Computed values

Li11Ga2Al7 (R-3m) / DFT (r2SCAN) / cell volume per atom: 15.6 Å^3/atom
Ca2Sc7Ni6Bi7Te2 (I-4m2), no spin / DFT (r2SCAN) / cell volume per atom: 22.6 Å^3/atom
BiCrO3 (bismuth chromite) (R3c) / r2SCAN+U / cell volume per atom: 12.0 Å^3/atom; vs measured: BiCrO3 (C2/c): volume = 11.78 Å³/atom (7 K, diffraction)
CeCdN2 (P3m1) / hybrid DFT (HSE06) / cell volume per atom: 15.8 Å^3/atom